compound & symmetry & method & volume [Å³/atom] & observed \\
\hline
dipotassium hexabromorhenate (K2ReBr6) & P21/c, monoclinic & GGA-PBE & 34.5 & K2ReBr6 (Fm-3m): volume = 31.65 Å³/atom (diffraction) \\
MnAs2S4 & C2/c, monoclinic & r2SCAN+rVV10 & 23.6 & - \\